| crystal | space group | case | experiment | functional | remark | result |
|---|---|---|---|---|---|---|
| KMnCl3 | Pnma | - | KMnCl3 (tetragonal perovskite): density 2.67 g/cm³ (flotation in toluene) | r²SCAN+rVV10 | - | crystal density 2.81 g/cm³; energy relative to competing phases -24 meV/atom; energy of cohesion 3.63 eV/atom |
| TaSr2TlO6 | I4/m, tetragonal | - | - | r2SCAN | - | atomic volume 14 Å3/atom |
| CrVO3 | P-1 | - | - | r²SCAN+U | - | atomic volume 10 Å3/atom |
| FeMnCuTl2Te4 | P4_222, tetragonal | - | - | r²SCAN+rVV10 | - | maximal altermagnetic spin-splitting energy 0.22 eV; average AM spin splitting 0.034 eV; stabilization energy of the best altermagnetic state over the best non-altermagnetic state 1.9 meV per magnetic atom |
| SBr7B | Pc, monoclinic | - | - | HSE06 | - | calculated band gap Eg 2.5 eV |
| Cs3ScO3 | C2/m | - | - | r2SCAN | - | net spin moment 0.0 μB/atom |
| Na2S2O7 | Fmm2, orthorhombic | - | Na2S2O7 (P-1): density 2.658 g/cm³ (298 K) | HSE06 | - | calculated smallest direct band-gap energy Eg,dir 7.25 eV; crystal density 2.41 g/cm³; energy relative to competing phases 53 meV/atom |
| trigonal Bi2Cs3Cl9 | P-3m1, trigonal | - | Bi2Cs3Cl9 (Pnma): optical gap 3.02 eV (UV-vis absorption) | HSE06 | - | calculated band gap Eg 3.9 eV |
| PmNdN2 | R-3m, rhombohedral | - | - | HSE06 | 4f levels left out | calculated band gap Eg 0.6 eV |
| thiospinel FeCo2S4 | - | non-spin-polarized | - | PBE | - | atomic volume 14 Å3/atom |
| ScFe4Si8 | I4/mmm | - | - | r2SCAN | - | atomic volume 12 Å3/atom |
| GdKGeSe4 | P2_1, monoclinic | - | - | PBE | - | net spin moment 0.0 μB/atom |
| TaLi3O4 | P2/c, monoclinic | - | TaLi3O4 (alloy, Fm-3m): band gap 4.65 eV | PBE | - | calculated band gap Eg 4.5 eV |
| MgCo4P2 | P42/mnm | - | - | r2SCAN | - | net spin moment 0.0 μB/atom |
| YCrVO7 | P1 | - | - | r²SCAN+U | - | crystal density 3.06 g/cm³; energy relative to competing phases 62 meV/atom |
| Zn14Pd3La2 | R-3m, rhombohedral | - | - | r2SCAN | - | atomic volume 17 Å3/atom |
| Zr3Y4O12 | P-1, triclinic | - | - | PBE | - | net spin moment 0.0 μB/atom |
| Mn2O3 | Iba2, orthorhombic | - | - | r²SCAN+rVV10 | - | noncollinear stabilization energy relative to the most stable collinear configuration 0.0 meV per magnetic atom; frozen-geometry noncollinear (NCL) energy gain 0.0 meV per magnetic atom; stabilisation energy of non-coplanar magnetic order with respect to the lowest-energy planar or collinear order 0.0 meV per magnetic atom; stabilisation energy of the lowest-energy order found (collinear or non-collinear) with respect to the candidate's own magnetic order 0.0 meV per magnetic atom; net magnetic moment per magnetic atom with unconstrained spin directions 0.00 μB; magnetisation μ₀M with spins free to rotate 0.00 T |
| Cr3TlO8 | C2/m, monoclinic | - | - | r²SCAN+rVV10 | - | atomic volume 15 Å3/atom |
| AlCuK2Sb2 | Pmma, orthorhombic | non-spin-polarized | - | PBE | - | atomic volume 32 Å3/atom |
| rock-salt TlCl | Fm-3m | - | TlCl (cubic, Pm-3m): band gap 3.2 eV | an optimally tuned hybrid with spin-orbit coupling | - | calculated band gap Eg 3.6 eV |
| Al2LaCa | Fm-3m, cubic | - | - | r2SCAN | - | net spin moment 0.0 μB/atom |
| LiSO3F | R-3, rhombohedral | - | LiSO3F (C2/m): volume 13.50 Å³/atom (diffraction) | r²SCAN+rVV10 | - | atomic volume 12 Å3/atom |
| WS4 | Cm, monoclinic | non-spin-polarized | - | r²SCAN+rVV10 | - | crystal density 5.00 g/cm³; energy of cohesion 4.64 eV/atom |
| SrCO3 | R32, rhombohedral | - | - | HSE06 | - | calculated band gap Eg 6.4 eV |
| Ruddlesden-Popper HfSr2O4 | - | - | - | r2SCAN | - | formation energy from the elements -3.4 eV/atom |
| ZnLaSi | I4_1md, tetragonal | - | - | r2SCAN | - | shear modulus μ 57 GPa; E-modulus 139 GPa |
| ordered RbI0.75Br0.25 | Cmmm, orthorhombic | - | - | HSE06 | - | calculated smallest direct band-gap energy Eg,dir 4.87 eV |
| NiCeGe | P6_3/mmc, hexagonal | - | - | HSE06 | - | calculated smallest direct band-gap energy Eg,dir 0.54 eV |
| LiPt2 | Fd-3m | - | - | r2SCAN | - | calculated band gap Eg 0.0 eV |
| SnAl2Mg3Yb3 | P-62m, hexagonal | - | - | r2SCAN | - | atomic volume 25 Å3/atom |
| SiHF3 | R3m, rhombohedral | - | - | rev-vdW-DF2 | - | net spin moment 0.0 μB/atom |